ZrMo2SnSe8 [P2/m], at 4 GPa | GFN1-xTB (tight binding) | volume: 19.4 Å3/atom
monoclinic NbInP$_{2}$O$_{8}$ [#12] | PBEsol | volume: 15.6 Å3/atom
rhombohedral ScCdPS [#160] | SCAN | volume: 25.4 Å3/atom
tetragonal NbTaSr$_{2}$N$_{2}$O$_{4}$ [#103], under 5 GPa | HSE06 | volume: 12.8 Å3/atom
monoclinic Sn$_{6}$AgNi$_{2}$ [#12] | r2SCAN | volume: 21.6 Å3/atom
hexagonal PF$_{3}$ [#173], under 4 GPa | rev-vdW-DF2 | volume: 13.5 Å3/atom
CdZnSSe [P63mc] | vdW-DF-C09 | volume: 24.0 Å3/atom
tetragonal AuRuMn$_{2}$Sb$_{2}$ [#115] | PBEsol | volume: 19.3 Å3/atom
hexagonal InSeBr [#186] | HSE06+D3 | volume: 28.9 Å3/atom
orthorhombic Ni$_{4}$Co$_{3}$Fe [#71] | r2SCAN | volume: 10.8 Å3/atom
orthorhombic InCuSrS$_{3}$ [#63], under uniaxial strain of -1.5% in the [001] direction | PBEsol | volume: 20.0 Å3/atom
simple cubic BiBaO$_{3}$, under 3 GPa | PBEsol | volume: 16.2 Å3/atom [experiment: BiBaO3 (C2/m) at ambient pressure: volume = 16.35 Å³/atom (diffraction)]
hexagonal RuMoSi [#187] | MACE-MPA-0 (machine-learned potential) | volume: 14.0 Å3/atom
InGa6As6Sb [R3m] | PBEsol | volume: 24.3 Å3/atom
triclinic C$_{4}$H$_{5}$Br$_{3}$O$_{3}$ [#2], under 6 GPa | r2SCAN+D3(BJ)-ATM+SOC | volume: 10.8 Å3/atom
Ir3Rh3Pt2Al8 [Fmm2], Fmm2 order with 43% unlike pairs | r2SCAN | volume: 13.6 Å3/atom
Ba2SrO3 [C2/m], C2/m order | HSE06 | volume: 19.8 Å3/atom
rhombohedral SnCr$_{2}$CoO$_{6}$ [#146] | SevenNet-0 (machine-learned potential) | volume: 11.0 Å3/atom
monoclinic Ag$_{3}$CuBa$_{2}$O$_{4}$ [#12], -1.2% isotropic strain within the (001) plane | r2SCAN | volume: 17.8 Å3/atom
tetragonal PbTl$_{2}$F$_{2}$I$_{4}$ [#139] | SevenNet-l3i5 (machine-learned potential) | volume: 34.6 Å3/atom
triclinic Al$_{2}$TeSe$_{2}$ [#1] | r2SCAN | volume: 27.8 Å3/atom
Cu2CdSiS4 [Pmn21], at 5 GPa | PET-OMat-S (machine-learned potential) | volume: 18.4 Å3/atom [experiment: Cu2CdSiS4 (Pmn21) at ambient pressure: volume = 19.24 Å³/atom (diffraction)]
C4H12I4N2 [P-1] | HSE06+D3 | volume: 14.9 Å3/atom [experiment: volume = 14.74 Å³/atom (295 K, diffraction)]
La2CoCuO6 [R-3] | PBEsol | volume: 11.2 Å3/atom
orthorhombic TiTe$_{5}$ [#65] | MACE-MPA-0 (machine-learned potential) | volume: 29.9 Å3/atom
B2 MnNi, under uniaxial strain of +2% in the [001] direction | HSE06 | volume: 13.0 Å3/atom [experiment: unstrained MnNi (Pm-3m): volume = 13.23 Å³/atom (diffraction)]
orthorhombic TaLa$_{3}$S$_{7}$ [#63] | r2SCAN | volume: 24.3 Å3/atom
hexagonal Al$_{3}$RuHf$_{2}$ [#194], under uniaxial strain of +3.6% in the [11$\bar{2}$0] direction | PBEsol | volume: 16.8 Å3/atom
monoclinic Hg$_{2}$Mn$_{2}$MgTe$_{5}$ [#8] | r2SCAN | volume: 33.7 Å3/atom
B20 PtAl [P213], +0.5% uniaxial strain along [110] | r2SCAN | volume: 14.5 Å3/atom
tetragonal Ag$_{2}$NaGeSi [#107] | r2SCAN | volume: 19.8 Å3/atom
rhombohedral Bi$_{2}$SSe$_{2}$ [#160] | SevenNet-l3i5+D3(BJ) (machine-learned potential) | volume: 27.1 Å3/atom